DFT results

An atomically thin sheet of monoclinic Zr₃TaTe₈ (space group P2/m, No. 10) (1L) was studied in PBE+D3(BJ), where its E_f equals -0.6 eV per atom.

cubic CrFeNi₄S₈ (space group F4̄3m, No. 216) was studied in SevenNet-l3i5 (machine-learned potential), where its E_f equals -0.4 eV per atom.

tetragonal HfNbO₄ (space group I4₁/amd, No. 141) was studied in MACE-MPA-0 (machine-learned potential), where its E_f equals -3.0 eV per atom.

Within PET-OMat-S (machine-learned potential), HfZr2NbTi4Si8 (space group Pmm2) is found to have an E_f of -0.5 eV per atom.

Within WC, ZrTiN2 (space group Pmmn) (remark: doubtful: it includes the strain energy of another functional's geometry) is found to have an E_f of -1.9 eV per atom.

orthorhombic Zr₂SiGeO₈ (space group Pmmm, No. 47) was studied in r²SCAN, where its E_f equals -2.8 eV per atom.

orthorhombic ZrTiSi₄ (space group F222, No. 22) was studied in RPBE (remark: doubtful: it includes the strain energy of another functional's geometry), where its E_f equals -0.5 eV per atom.

Within revPBE, beta-Nb₂N (remark: doubtful: it includes the strain energy of another functional's geometry) is found to have an E_f of -1.0 eV per atom. Experimentally, it has a formation enthalpy of -0.8832 eV/atom (298.15 K, combustion bomb calorimetry).

Within r²SCAN, triclinic Sn₃GeSi₈ (space group P1, No. 1) (remark: doubtful: it includes the strain energy of another functional's geometry) is found to have an E_f of 0.1 eV per atom.

monoclinic ScCu₂InO₄ (space group C2/m, No. 12) was studied in GGA-PBEsol (remark: doubtful: it includes the strain energy of another functional's geometry), where its E_f equals -1.7 eV per atom.

cubic B₄SbAs₃ (space group P4̄3m, No. 215) was studied in PET-OMAD-S (machine-learned potential), where its E_f equals 0.1 eV per atom.

Within PET-MAD-S 1.6 (machine-learned potential), rhombohedral BaSr₂Pt₃Sb₃ (space group R32, No. 155) is found to have an E_f of -1.1 eV per atom.

Within GGA-PBE, a sheet of HfTiS2Se2 (space group Pm) (1 layer) (remark: doubtful: it includes the strain energy of another functional's geometry) is found to have an E_f of -1.3 eV per atom.

monoclinic K₃RbPd₆Te₈ (space group C2, No. 5) was studied in WC (remark: doubtful: it includes the strain energy of another functional's geometry), where its E_f equals -0.6 eV per atom.

An atomically thin sheet of tetragonal YOI (space group P4/nmm, No. 129) (1L) was studied in SevenNet-l3i5+D3(BJ) (machine-learned potential), where its E_f equals -2.9 eV per atom.

Within SCAN, orthorhombic Ni₄GeSi₃ (space group Amm2, No. 38) (remark: doubtful: it includes the strain energy of another functional's geometry) is found to have an E_f of -0.4 eV per atom.

tetragonal Li₈PNH₂ (space group I4̄, No. 82) was studied in DFT-LDA (remark: doubtful: it includes the strain energy of another functional's geometry), where its E_f equals -0.6 eV per atom.

CuSeO4 (space group Cmcm) was studied in SevenNet-0 (machine-learned potential), where its E_f equals -0.6 eV per atom. Experimentally, CuSeO4 (phase not stated) has a formation enthalpy of -114.36 kcal/mol (298 K).

Within GGA-PBE, froodite (Bi₂Pd) is found to have an E_f of -0.2 eV per atom.

orthorhombic Co₄Ni₃Cu₅ (space group Pmm2, No. 25) was studied in GGA-PBE, where its E_f equals 0.1 eV per atom.

Nb2Mo3W (space group P3m1) was studied in PET-MAD-S 1.6 (machine-learned potential), where its E_f equals 0.0 eV per atom.

tetragonal AgTe₂Se (space group I4/mmm, No. 139) was studied in PET-OMAD-S (machine-learned potential), where its E_f equals 0.0 eV per atom.

Within DFT-LDA, 3R-WS₂ (remark: doubtful: it includes the strain energy of another functional's geometry) is found to have an E_f of -1.0 eV per atom. Experiment gives WS2 (hexagonal, P63/mmc) a formation enthalpy of -259.4 kJ/mol, or -0.8962 eV/atom (298 K).

Within GGA-PBEsol, PtPdNi2Si2Ge2 (space group Pm) is found to have an E_f of -0.5 eV per atom.

Within GGA-PBEsol, tetragonal K₄Mg₄SbAs₃ (space group I4mm, No. 107) is found to have an E_f of -0.7 eV per atom.

Within MACE-MPA-0+D3(BJ) (machine-learned potential), an atomically thin sheet of monoclinic W₃MoS₆Se₂ (space group Cm, No. 8) (1L) is found to have an E_f of -0.8 eV per atom.

Within PET-OMat-S (machine-learned potential), cubic PtPdSi (space group F4̄3m, No. 216) is found to have an E_f of -0.7 eV per atom.

Within revPBE, orthorhombic CsTlPb₂Br₆ (space group Pmn2₁, No. 31) (remark: doubtful: it includes the strain energy of another functional's geometry) is found to have an E_f of -1.1 eV per atom.

Within revTPSS, tetragonal HfNi₄As₂ (space group P4₂/mnm, No. 136) (remark: doubtful: it includes the strain energy of another functional's geometry) is found to have an E_f of -0.6 eV per atom.

tetragonal Sr₄As₂O (space group I4/mmm, No. 139) was studied in MACE-MPA-0 (machine-learned potential), where its E_f equals -1.7 eV per atom.

hexagonal Lu₅Sc₃Te (space group P6̄2m, No. 189) was studied in SevenNet-0 (machine-learned potential), where its E_f equals -0.3 eV per atom.

Li4PbSe2I2 (space group P4/mmm) was studied in PET-OMat-S (machine-learned potential), where its E_f equals -1.0 eV per atom.